Calculated properties

monoclinic PbCd3Se4 in Cm / PBEsol / ΘD (elastic) 141.0 K / directional harmonic mean hole mass ⟨1/mh*⟩⁻¹ 0.596 m0
trigonal Zr3SSe4Te in P3m1, neutral antisite Se on the Te sublattice, 36-atom supercell / rVV10 / D(E) averaged from about 0.4 eV below to about 0.4 eV above EF 0.184 states/eV per atom
monoclinic Lu4B3C4 in P2/m, neutral C monovacancy (site 1 of 2), 44-atom supercell / OFR2 / D(E) averaged from about 0.4 eV below to about 0.4 eV above EF 0.208 states/eV per atom
SnPtS2Se2 in C2 / HSE06 / enthalpy of formation -0.20 eV/atom
tetragonal Ba8Sb5Te in I-4, neutral Ba monovacancy (site 2 of 2), 28-atom supercell / r²SCAN / D(E) averaged from about 0.4 eV below to about 0.4 eV above EF 0.827 states/eV per atom
orthorhombic NaZn7O8 in Fmm2, close dopant pair / SCAN+rVV10 (remark: doubtful: it includes the strain energy of another functional's geometry) / pair binding energy (negative = bound) 0.241 eV
tetragonal MnPd8 in I4/mmm, neutral antisite Mn on the Pd sublattice (next to 2 Mn and 10 Pd), 27-atom supercell / PBEsol / D(E) averaged from about 0.4 eV below to about 0.4 eV above EF 1.139 states/eV per atom / spin polarization around the Fermi energy 18.62 % / total magnetization of the cell 19.75 μ_B / largest local magnetic moment (spin contribution) 3.885 μ_B
L12 PdCu3, Au dopant on a Pd site, 1 of 8 replaced / SG4 / D(E) averaged from about 0.4 eV below to about 0.4 eV above EF 0.340 states/eV per atom
tetragonal Ti2Ag in I4/mmm, Si dopant on a Ti site, 1 of 18 replaced / LDA / D(E) averaged from about 0.4 eV below to about 0.4 eV above EF 0.844 states/eV per atom
rhombohedral MnFe2Ni2 in R-3m, (0001) face, slab thickness = 8.0 Å / r2SCAN+rVV10 / net magnetic moment μ 2.27 μ_B/atom
BaGa4 in I4/mmm / r²SCAN / lattice parameter a 4.569 Å / c lattice constant 10.72 Å [expt.: a = 4.56, c = 10.81 Å (diffraction)]
SbNbO4 in C2/c / vdW-DF2 (remark: doubtful: it includes the strain energy of another functional's geometry) / enthalpy of formation -2.33 eV/atom